DFT results

compound	symmetry	observed	functional	result
SrCdPF	P4/nmm	-	HSE06	calculated least direct gap 2.08 eV; calculated band gap with spin-orbit coupling 2.06 eV
InGeSbO<sub>6</sub>	P321, No. 150	-	HSE06	calculated least direct gap 3.54 eV
Tl2BeIn4F8	P-4n2	-	HSE06	calculated least direct gap 2.47 eV; calculated band gap with spin-orbit coupling 2.15 eV
SnIn<sub>2</sub>ZnO<sub>6</sub>	Ibca, No. 73	-	HSE06	calculated least direct gap 2.64 eV; calculated band gap with spin-orbit coupling 2.64 eV
SnTiBa<sub>2</sub>O<sub>6</sub>	Amm2, No. 38	-	HSE06	calculated least direct gap 4.23 eV; calculated band gap with spin-orbit coupling 3.81 eV
AlBeCuSi<sub>2</sub>S<sub>7</sub>	P3<sub>1</sub>, No. 144	-	HSE06	calculated least direct gap 2.93 eV
ordered CaCd<sub>0.5</sub>Zn<sub>0.5</sub>ZrTiO<sub>6</sub>	P4<sub>2</sub>, No. 77	-	r2SCAN	calculated least direct gap 3.19 eV
ordered In<sub>0.5</sub>Ga<sub>1.5</sub>O<sub>3</sub>	P-1, No. 2	In0.5Ga1.5O3 (alloy): band gap = 4.55 eV (film); In0.5Ga1.5O3 (alloy, monoclinic beta-Ga2O3 type (dominant), C2/m): band gap = 4.55 eV (film)	HSE06	calculated least direct gap 3.78 eV; calculated band gap with spin-orbit coupling 3.76 eV
V<sub>3</sub>MgO<sub>4</sub>	C2/m, No. 12	-	HSE06	calculated least direct gap 3.39 eV
MgV3Si2O8	R-3m	-	HSE06	calculated least direct gap 3.44 eV
Tl7Ca2Cd12Te9F17	P-4m2	-	r2SCAN	calculated least direct gap 1.48 eV; calculated band gap with spin-orbit coupling 1.24 eV
Hf<sub>3</sub>Ca<sub>4</sub>GeO<sub>12</sub>	P-1, No. 2	-	HSE06	calculated least direct gap 5.89 eV; calculated band gap with spin-orbit coupling 5.83 eV
BiMgZnInO6	Pna21	-	HSE06	calculated least direct gap 2.20 eV; calculated band gap with spin-orbit coupling 2.22 eV